- AgAuF8 (space group P-1): DFT-PBE volume 16 A^3/atom
- RbAuF2 (space group I4/mcm): DFT (r2SCAN) volume 20 A^3/atom
- Li7Bi2S3Br7 (space group P3m1): r2SCAN+D4 volume 25 A^3/atom
- CsLiMnO3 (space group Pmma): r2SCAN+U volume 15 A^3/atom
- sodium aluminum hydride (space group P-1): DFT-PBE volume 17 A^3/atom [observed: NaAlH4 (I41/a): volume = 11.92 Å³/atom (diffraction)]
- magnesium sulfide (space group Pm-3n): r2SCANh volume 28 A^3/atom [observed: MgS (Fm-3m): volume = 17.61 Å³/atom (diffraction)]
- LaLuN2 (space group R-3m): DFT (r2SCAN) volume 16 A^3/atom
- LiMn6Ge4Si2 (space group P6/mmm): DFT-PBE volume 14 A^3/atom